With PBEsol, we obtain for PbGeBi₂Te₅ in P1 (remark: doubtful) an electron effective mass m* of 0.18 m₀.
With SevenNet-0 (machine-learned potential), we obtain for a F atom occupying an O lattice site (site 3 of 5) in Nb₃HfO₈ in Immm (1 out of 16) a substitution energy E_sub of 0.3 eV.
With PBE, we obtain for the (010) surface of Ag2CuAl2 in Immm (7.8 Å film) a work function Φ of 4.3 eV.
With PBE+D3, we obtain for the β-Sn₃N₄(0001) surface (6.9 Å thick) an electron affinity χ of 5.5 eV.
Calculations on the (110) surface of rock-salt ZrN in Fm-3m (8.0 Å film) with PBE yield a work function Φ of 2.9 eV. When ZrN (Fm-3m) is measured, the work function is 3.9 eV.
Calculations on a nanosheet of Ge₂SSe in P2₁/m (number of layers: 1) with rev-vdW-DF2 (remark: doubtful) yield a cleaving energy of 0.5 J m⁻².
With PBEsol, we obtain for a Pt atom occupying a Ni lattice site in C15 ZrNi₂ (1 out of 16) a mean density of states in a window of roughly ±0.4 eV centred on EF of 1.016 states/eV per atom.
With PBEsol, we obtain for a Sn atom occupying a Bi lattice site in InGa₂As₂Bi in P3m1 (1 out of 4) (remark: doubtful) a mean density of states in a window of roughly ±0.4 eV centred on EF of 0.164 states/eV per atom.
With PBEsol+D3(BJ), we obtain for a nanosheet of Sn₂S₃Se in Cm (number of layers: 1) (remark: doubtful) an ionization potential (IP) of 6.2 eV.
With HSE06@PBE, we obtain for the Na₃Li₃Cl₄I₂(1 1 0) surface in P2/m (10.4 Å thick) a calculated band gap of 4.2 eV.
Calculations on a S atom occupying a N lattice site (next to 3 V and 3 Zr) in ZrV₂CN₂ in P3m1 (x_S = 12.5%) with PBEsol yield a mean density of states in a window of roughly ±0.4 eV centred on EF of 0.486 states/eV per atom.
Calculations on a neutral vacant In site (next to 1 In and 3 Se) in In₂SeS in R3m (28-atom simulation cell, with respect to the elemental phases) with PBE+D3 (remark: doubtful: it includes the strain energy of another functional's geometry) yield a defect formation enthalpy ΔHf of 2.5 eV.
Calculations on a nanosheet of FeSe in P4/nmm (3-layer) with PBEsol (remark: doubtful) yield a work function Φ of 4.4 eV. In the lab, FeSe (P4/nmm) shows a work function of 5.05 eV (on the (001) face, by laser photoemission, on a cleaved crystal).
With TPSS, we obtain for the HgGeNAs(112̄0) surface in P3m1 (5.8 Å thick) an electron affinity χ of 4.7 eV.
With r2SCAN, we obtain for a Te atom occupying a Sb lattice site in KCdSb in P4/nmm (1 out of 8) (remark: doubtful) a substitution energy E_sub of -0.6 eV.
Calculations on the In₆SbAs₂P₃(101̄0) surface in P31m (13.0 Å thick) with HSE06 yield an electron affinity χ of 3.8 eV.
With r2SCAN, we obtain for the wurtzite InN(101̄0) surface in P6₃mc (9.2 Å thick) an ionization potential (IP) of 5.2 eV.
With rev-vdW-DF2, we obtain for a neutral W interstitial in NbWS₃Se in P3m1 (supercell of 24 atoms) a mean density of states in a window of roughly ±0.4 eV centred on EF of 0.339 states/eV per atom.
With r2SCAN+rVV10, we obtain for a Br atom occupying a Se lattice site (3-fold site) in Sb₄Se₃Te₃ in P1̄ (1 out of 9) (remark: doubtful: it includes the strain energy of another functional's geometry) a substitution energy E_sub of -0.2 eV.
With MACE-MPA-0 (machine-learned potential), we obtain for TaNb₂N₃ in R32 a formation energy of -1.1 eV per atom.
With PBEsol, we obtain for Mo substituting for Ta (6-fold site) in Ti3Ta3Al2C4 in P-3m1 (1 in 12) a lattice parameter a of 3.075 Å, a cell length c of 18.59 Å, a mean dopant-site bond length (CN = 6) of 2.206 Å and a volume change per atom of -0.325 %.
Calculations on a sheet of GaS in R-3m (2 layers) with HSE06@PBE yield a calculated band gap of 2.9 eV. Experimentally, GaS (3-layer polytype, R-3m) has a band gap of 2.55 eV (film, room-temperature photoluminescence).
Calculations on a nanosheet of BiSbTe₃ in R3m (2-layer) with PBE+D3(BJ) (remark: doubtful) yield an electron affinity χ of 4.4 eV.
With LDA, we obtain for InGaSb₂ in C222 (remark: doubtful: it includes the strain energy of another functional's geometry) a formation energy of 0.0 eV per atom.